Computed values

Crystal	Space group	System	Functional	Mean atomic volume [Å3/atom]	expt.
2H-WSe2	P63/mmc	+3.6% biaxial strain in the (0001) plane	PET-OMat-S+D3(BJ) (machine-learned potential)	21.1	unstrained WSe2 (P63/mmc): volume 20.26 Å³/atom (diffraction)
Ga1 In1 Lu3 N5	No. 160	-	LDA	11.9	-
2H-indium monoarsenide	-	-	GGA-PBE	29.6	InAs (F-43m): volume 27.79 Å³/atom (diffraction)
As2 Se1 Te2	No. 160	-	PBE+D4	25.5	-
Co1 Ni1 Ru2	No. 225	at 6 GPa	PET-OMat-S (machine-learned potential)	12.1	-
GeSi2	Cm	-	PET-OMat-S (machine-learned potential)	21.4	-
platinum	-	+1.2% biaxial strain in the (111) plane	GFN1-xTB (tight binding)	17.2	unstrained Pt (Fm-3m): volume 15.08 Å³/atom (diffraction)
Pb1 S1 Se1 Sn1	No. 160	-	r²SCAN	27.0	-
C5 Si4 Ti1	No. 119	-	GGA-PBEsol	10.8	-
N3 Nb1 Ti2	No. 12	-3% biaxial strain in the (001) plane	GGA-PBEsol	9.4	-
gadolinium sesquioxide	No. 115	-	rigid-ion Morse (force field)	17.7	Gd2O3 (Ia-3): volume 15.80 Å³/atom (293 K, diffraction)
B6 Ga3 Ni20	No. 225	-	GGA-PBE	10.0	-